How well do first-principles methods describe delta-Ti3Hg (Pm-3m)?

Volume
- calculated, r²SCAN+rVV10: 17.8 Å³/atom
- calculated, r²SCAN: 18 Å³/atom
- measured: 18.07 Å³/atom (diffraction)